* trigonal Ta3Mo3Al2C4 (P3m1): DFT (PBE) (remark: doubtful: it includes the strain energy of another functional's geometry) E_form -0.4 eV atom⁻¹
* orthorhombic HfO2 (Pca2_1), under biaxial strain of +2.4% in the (010) plane: DFT (PBEsol) static k value 25 [lab value: HfO2 (orthorhombic ferroelectric, Pca21): static permittivity = 30 (approximate value, polycrystalline film)]
* rhombohedral MnPdTi2O6 (R3): DFT (PBEsol) V/N 11 Å3/atom
* GeSb2SeTe3 (R3m), -2.25% uniaxial strain along [11-20], other dimensions held: optB88-vdW calculated lowest direct bandgap 0.182 eV
* orthorhombic Al3P2As (Imm2): PET-OMAD-S (machine-learned potential) Voigt–Reuss–Hill shear modulus 40.03 GPa, VRH-averaged elastic modulus E 102.5 GPa
* orthorhombic FeGe2 (Fmmm), under biaxial strain of +1% in the (110) plane: DFT (PBEsol) distance from Fe to its farthest first-shell neighbor 2.537 Å, relative change in the (110) interplanar spacing -0.552 %
* VWO5 (I4mm): PET-OMat-S (machine-learned potential) V/N 18 Å3/atom
* CuAu-ordered Ga2PAs (P-4m2), under biaxial strain of +1% in the (100) plane: HSE06@PBE calculated band gap 1.4 eV [lab value: unstrained Ga2PAs (alloy, F-43m): band gap = 2.0 eV (300 K)]
* trigonal Zn4TeSSe2 (P3m1), +2% biaxial strain in (0001), no Poisson relaxation: r2SCAN meta-GGA electron band mass 0.15 m_0
* Hf2CuAl3 (Cm), -1% biaxial strain in the (001) plane: DFT (PBEsol) V/N 16 Å3/atom
* monoclinic AlInN2 (Pm), 56% unlike-species pairs, Pm ordering: SCAN (remark: doubtful: it includes the strain energy of another functional's geometry) E_form -0.5 eV atom⁻¹
* Au3Cu3Sn2 (Amm2): DFT-LDA V/N 16 Å3/atom